Computed values

crystal, space group, theory, equilibrium volume V_0 within the random phase approximation (RPA) [Å³/atom], experiment
PdHfH, "Cmcm, #63", the RPA on the volume (on r²SCAN's orbitals), 12.48, -
Al2Ag4Y, "I4/mmm, #139", the RPA on the volume (on r²SCAN's orbitals), 18.15, -
ThBN, "Cmcm, #63", the RPA on the volume (on r²SCAN's orbitals), 13.36, -
cristobalite-type boron phosphate, -, the RPA on the volume (on r²SCAN's orbitals), 10.43, volume 10.38 Å³/atom (diffraction)